Calculated properties

[DFT (LDA)] 6H-ZnS (P63mc), at 3 GPa: cell volume per atom = 18.1 Å³/atom; vs observed: ZnS (16-layer polytype, P63mc) at ambient pressure: volume = 19.78 Å³/atom (diffraction)
[HSE03] Ti4RuCu (P4/mmm, tetragonal): lowest zone-center optical phonon frequency (negative if imaginary) = 107.3 1/cm